compound & space group & case & theory & remark & calculated E$_{gap}$ [eV] & measured \\
\hline
EuCdGeSe4 & Ama2 & - & RPBE & - & 0.18 & band gap = 2.25 eV \\
beta-KBiSe$_{2}$ & - & r2SCAN+rVV10 optimized structure & r2SCANh & - & 1.92 & band gap = 1.09 eV (powder, diffuse reflectance) \\
cesium tetrachlorocuprate & Pnma & - & SCAN & - & 1.10 & - \\
alpha-silver orthovanadate & - & - & DFT-HSE06 & - & 2.36 & - \\
ZrTe$_{3}$O$_{8}$ & Ia$\bar{3}$ & - & B3LYP & - & 5.45 & - \\
double perovskite Cs2TlAgBr6 & - & - & revPBE & - & 0.00 & band gap = 0.95 eV (double perovskite, direct, parity-forbidden transition) \\
benitoite (BaTiSi$_{3}$O$_{9}$) & - & - & HSEsol & - & 5.18 & - \\
orthorhombic perovskite strontium hafnate & Pnma & geometry optimized with r2SCAN & r2SCAN0 & - & 7.01 & SrHfO3 (Pnma): band gap = 6.1 eV (film, spectroscopic ellipsometry) \\
gamma-cesium lead iodide & - & - & DFT (LDA) & - & 1.56 & - \\
OsSe2 & Pa-3 & - & HSEsol & - & 0.67 & - \\
boron nitride & F$\bar{4}$3m & - & vdW-DF2 & - & 5.07 & band gap = 6.1 eV (zinc blende, indirect) \\
Fe$_{4}$O$_{5}$ & Cmcm & - & HSE06+D3 & D3 may have made this false & 0.00 & - \\